First-principles data

Hf3VN4 (hafnium vanadium nitride) (Pmm2); DFT-PBEsol; bulk modulus B_0: 281 GPa
beta-gallium monoselenide (P6_3/mmc), uniaxial strain ε = -1.5% along [1-100]; CAM-B3LYP; calculated minimum direct band gap: 4.512 eV; vs expt.: unstrained GaSe (P63/mmc): smallest direct gap 1.97 eV (powder, diffuse reflectance)
Hg3Zn4Se7 (mercury zinc selenide) (R3); DD-r2SCANH; calculated bandgap: 1.25 eV
Hf-Sc-Au-Zn compound HfScAu8Zn2 (P-1); HSE03; calculated bandgap: 0.00 eV
TiVCo2Sb2 (titanium vanadium cobalt antimonide) (P-4m2); DFT-r2SCAN; electronic density of states near the Fermi level (within about 0.2 eV): 0.419 states/eV per atom; spin polarisation in the vicinity of the Fermi level: 98.74 %; highest spin moment of any atom: 1.610 μB
Ti2SiMoC4 (P3m1); DFT-PBEsol; formation energy from the elements: 0.03 eV per atom
In3Ge2Bi2 (C2/m); DFT-PBEsol; elastic-constant Debye temperature T_D: 112.5 K
ordered Si0.25Ge0.75 (R-3m); MACE-MPA-0 (machine-learned potential) (remark: without LO-TO splitting); highest optical phonon frequency at Γ: 399 cm^-1
Mg-Rh-Al compound MgRh2Al (Fm-3m); DFT-HSE06; V/N: 13.7 A^3/atom
SbSO (I4/mmm), -2% uniaxial strain along [110]; PET-MAD-S 1.6 (machine-learned potential); ΔE vs. the undeformed cell: 4.219 meV/atom; uniaxial stress (+ tensile, − compressive): -3.833 GPa
ordered Cd0.25Zn0.5Hg0.25S0.25Te0.75 (Amm2); rSCAN (remark: doubtful: it includes the strain energy of another functional's geometry); excess enthalpy over a mechanical mixture of Amm2 CdHg3STe3 and Amm2 CdZn3STe3: 13.13 meV/atom
MgAg2SiTe4 (I-42m); DFT-r2SCAN; lattice parameter along the a axis: 6.293 angstrom; lattice parameter c: 12.65 angstrom; density: 5.160 g/cc; ⟨d_NN⟩: 2.637 angstrom
ordered Sc0.5Al0.5N (P-4m2); vdW-DF2; calculated bandgap: 2.44 eV
Nb-Au compound Nb3Au2 (I4/mmm), uniaxial strain ε = +1.5% along [100]; PET-OMat-S (machine-learned potential) (remark: without LO-TO splitting); highest optical phonon frequency at Γ: 232 cm^-1
La-Zn-Cd-Sn compound La3ZnCdSn2 (Imm2); rev-vdW-DF2; electronic density of states near the Fermi level (within about 0.4 eV): 0.891 states/eV per atom
Ca4CoCuAg2N2 (I4/mmm); DFT-r2SCAN; electronic density of states near the Fermi level (within about 0.2 eV): 0.403 states/eV per atom; spin polarisation in the vicinity of the Fermi level: -21.99 %; highest spin moment of any atom: 1.608 μB
ordered Cs0.75Rb0.25AsH (P1), pressurized to 3 GPa; DFT-r2SCAN; V/N: 23.9 A^3/atom
Pb2CdS2Se (P-3m1); TASK; directional harmonic mean hole mass ⟨1/m_h*⟩⁻¹: 0.468 m_e
BaMg3Te4 (barium magnesium telluride) (Pm-3m); DFT-r2SCAN; V/N: 32.0 A^3/atom
Sr2Cd3O5 (strontium cadmium oxide) (Cmmm); DFT-r2SCAN; V/N: 15.9 A^3/atom
ordered K0.25Rb0.75ClF (Amm2); DFT-r2SCAN; V/N: 24.1 A^3/atom
InSeH (P1); evGW0@r2SCAN; calculated minimum direct band gap: 2.492 eV
TiNb3C2P2 (P3m1); DFT-PBEsol; bulk modulus B_0: 232 GPa
Au-Ag compound AuAg (R-3m); SCAN+rVV10; electronic density of states near the Fermi level (within about 0.2 eV): 0.262 states/eV per atom; average Fermi velocity: 13.91 10⁵ m/s